In3GaP2As2 in Cm; PET-OMAD-S (machine-learned potential); V/N 25.4 A^3/atom
BAl5N5P in P3m1, trigonal, uniaxial strain ε = +0.8% along [0001]; PET-OMat-S (machine-learned potential); V/N 11.0 A^3/atom
LiGaGe in P63mc; CHGNet 0.3.0 (machine-learned potential); V/N 18.4 A^3/atom; vs lab value: volume 17.07 Å³/atom (diffraction)
InGaTe2 in R3m; PBE+D3(BJ); V/N 32.3 A^3/atom